BaBe2N2 (I4/mcm): theory against experiment

Lattice constant a: lab: 5.665 Å (powder, Rietveld refinement) | calculated: HSE06 5.632 Å; r²SCAN 5.645 Å; PBEsol 5.642 Å
Lattice constant c: lab: 8.394 Å (powder, Rietveld refinement) | calculated: HSE06 8.39 Å; r²SCAN 8.433 Å; PBEsol 8.267 Å